1. ordered Zr0.5Ti0.5O2 [I-4m2]: rSCAN calculated band gap Eg 2.6 eV [measured: Zr0.5Ti0.5O2 (alloy, Pbcn): band gap = 3.65 eV (diffuse reflectance at room temperature)]
2. brookite titania [Pbca], biaxially strained by +2.4% in the (001) plane, cell otherwise fixed: HSE06 calculated band gap Eg 3.8 eV [measured: unstrained TiO2 (brookite, Pbca): band gap = 3.26 eV]